How well do first-principles methods describe LiInMo2O8 (C2/c)?

Volume. Calculations give 11.32 Å³/atom with r2SCANh, 11.43 Å³/atom with r2SCAN and 11.41 Å³/atom with PBEsol. In the lab it is 11.33 Å³/atom (diffraction).